orthorhombic K2AgVSe4 in Fddd
functional: HISS
computed largest gap near E_F: 2.339 eV
computed HOMO-LUMO gap: 2.339 eV

rhombohedral MgCdZn2O4 in R3m
functional: HSE06
computed largest gap near E_F: 1.955 eV
computed HOMO-LUMO gap: 1.955 eV

tetragonal K2CdGeO4 in I-4
functional: DD-RSH-CAM
computed largest gap near E_F: 6.098 eV
computed HOMO-LUMO gap: 6.098 eV

cubic MgO2, boron substituting for oxygen, B doping level: 12.5%
functional: GW (G0W0@r²SCAN)
computed largest gap near E_F: 2.895 eV
computed HOMO-LUMO gap: 2.895 eV
lab value: MgO2 (Pa-3): optical gap 4.41 eV (nanostructure, UV-Vis absorption)

CsRb2Au3As2 in R-3m
functional: B3LYP
remark: doubtful: it relaxed to a cell whose proportions differ from the given one's by over 8%
computed largest gap near E_F: 2.156 eV
computed HOMO-LUMO gap: 2.156 eV

orthorhombic Li3RhH4 in Cmcm, cobalt substituting for rhodium, substitution level 1/8
functional: PBEsol0
remark: doubtful
computed largest gap near E_F: 1.419 eV
computed HOMO-LUMO gap: 1.419 eV

monoclinic Li2ThTl2S4 in C2/m, bismuth substituting for sulfur (next to 1 Li), substitution level 1/16
functional: r²SCAN
computed largest gap near E_F: 0.899 eV
computed HOMO-LUMO gap: 0.259 eV

tetragonal BaSr2AlO4F in I4/mcm, zinc substituting for aluminum, substitution level 1/4
functional: MS0
computed largest gap near E_F: 4.839 eV
computed HOMO-LUMO gap: 0.000 eV

tetragonal Rb3NiF7 in P4/mbm, neutral rubidium self-interstitial, supercell of 44 atoms
functional: HSE06
computed largest gap near E_F: 1.193 eV
computed HOMO-LUMO gap: 0.330 eV
total spin moment per cell: 1 Bohr magnetons
maximum local spin moment: 0.833 Bohr magnetons

monoclinic Zr2N2O in C2/m, neutral nitrogen monovacancy (5-fold site), supercell of 30 atoms
functional: HSE06
computed largest gap near E_F: 1.363 eV
computed HOMO-LUMO gap: 0.000 eV

In8P3As5 in P3m1, Hg substituting for In (site 3 of 8), 1 in 24
functional: HSE06
computed largest gap near E_F: 0.387 eV
computed HOMO-LUMO gap: 0.000 eV

trigonal Lu2O2S in P-3m1, chlorine substituting for oxygen, substitution level 1/12
functional: r²SCAN+D4
computed largest gap near E_F: 3.411 eV
computed HOMO-LUMO gap: 0.000 eV
lab value: Lu2O2S (P-3m1): optical gap 4.48 eV (at an unstated temperature, by diffuse reflectance, on a powder)

theta-Al2O3 in C2/m, rhodium substituting for aluminum (6-fold site), substitution level 1/24
functional: DSH
computed largest gap near E_F: 7.579 eV
computed HOMO-LUMO gap: 7.579 eV
lab value: undoped Al2O3 (θ, C2/m): band gap 7.4 eV

tetragonal YBiO2F2 in P-4m2, neutral antisite yttrium on the bismuth sublattice, supercell of 24 atoms
functional: PBEsol
computed largest gap near E_F: 2.867 eV
computed HOMO-LUMO gap: 2.867 eV

wurtzite GaP, nickel substituting for gallium, substitution level 1/18
functional: r²SCAN+rVV10
remark: doubtful: the moment doesn't fit the electron count, so bands are partly filled on this k-mesh
computed largest gap near E_F: 1.100 eV
computed HOMO-LUMO gap: 0.000 eV
lab value: GaP (wurtzite, P63mc): band gap 2.13 eV (nanostructure, 4 K)

tetragonal CaRuO4 in I4_1, neutral oxygen monovacancy, supercell of 24 atoms
functional: PBEsol
remark: doubtful
computed largest gap near E_F: 0.258 eV

monoclinic Bi2O2S in C2/c
functional: r²SCAN
computed largest gap near E_F: 1.597 eV
computed HOMO-LUMO gap: 1.597 eV

monoclinic MgCd4HgS6 in Cm, neutral sulfur monovacancy (site 4 of 6), supercell of 36 atoms
functional: LDA
computed largest gap near E_F: 1.476 eV
computed HOMO-LUMO gap: 1.476 eV

orthorhombic AgSbS2 in Pnma, lead substituting for antimony, substitution level 1/8
functional: HSE06
computed largest gap near E_F: 1.687 eV
computed HOMO-LUMO gap: 0.000 eV
lab value: undoped AgSbS2 (phase not stated): band gap 1.72 eV

monoclinic H2Cu3O2F4 in P2_1/c, chlorine substituting for oxygen, substitution level 1/8
functional: r²SCAN+rVV10
remark: not the ground state
computed largest gap near E_F: 0.858 eV
computed HOMO-LUMO gap: 0.000 eV

Ge2Sb4SeTe7 in Pm, Bi substituting for Sb (site 3 of 4), 1 in 8
functional: HSE06
computed largest gap near E_F: 0.251 eV
computed HOMO-LUMO gap: 0.251 eV

cubic LiTaCoAl in F-43m, neutral antisite aluminum on the tantalum sublattice, supercell of 32 atoms
functional: r²SCAN+rVV10
computed largest gap near E_F: 1.041 eV
computed HOMO-LUMO gap: 0.000 eV

Cd2Zn3S5 in Cm, Sb substituting for S (next to 4 Zn), 1 in 15
functional: r²SCAN
remark: doubtful
computed largest gap near E_F: 1.247 eV

wolframite-type InVO4, rhodium substituting for indium, substitution level 1/4
functional: DSH
computed largest gap near E_F: 3.035 eV
computed HOMO-LUMO gap: 3.035 eV

orthorhombic La3ScO6 in Amm2, chlorine substituting for oxygen (next to 2 Sc), substitution level 1/18
functional: DSH
remark: doubtful: the k-mesh, or the interpolation on it, may be too coarse
computed largest gap near E_F: 4.851 eV
computed HOMO-LUMO gap: 1.258 eV

WMoSe3Te in P-3m1
functional: r²SCAN+D3(BJ)
computed largest gap near E_F: 0.840 eV
computed HOMO-LUMO gap: 0.840 eV

orthorhombic Cu2InGaO4 in Imm2
functional: r²SCAN+rVV10
computed largest gap near E_F: 0.832 eV
computed HOMO-LUMO gap: 0.832 eV

NaCl-type SnSe
functional: AM05
computed largest gap near E_F: 0.209 eV
computed HOMO-LUMO gap: 0.209 eV
lab value: SnSe (orthorhombic, Pnma): band gap 0.9 eV

trigonal Hf5S8Se2 in P3m1
functional: HSE06+D3(BJ)
computed largest gap near E_F: 1.205 eV
computed HOMO-LUMO gap: 1.205 eV
lab value: HfS1.6Se0.4 (alloy, P-3m1): band gap 1.73 eV (300 K, optical absorption edge)

orthorhombic WMoS3Se in Pmc2_1
functional: HISS
computed largest gap near E_F: 1.572 eV
computed HOMO-LUMO gap: 1.572 eV

α-PbO
functional: RS-DDH
computed largest gap near E_F: 2.072 eV
computed HOMO-LUMO gap: 2.072 eV
lab value: band gap 1.9 eV (tetragonal alpha-PbO, optical measurement)

GaS in R-3m, C substituting for S, 1 in 14
functional: GW (G0W0@PBE)
computed largest gap near E_F: 1.280 eV
computed HOMO-LUMO gap: 0.967 eV
lab value: GaS (3-layer polytype, R-3m): band gap 2.55 eV (film, room-temperature photoluminescence)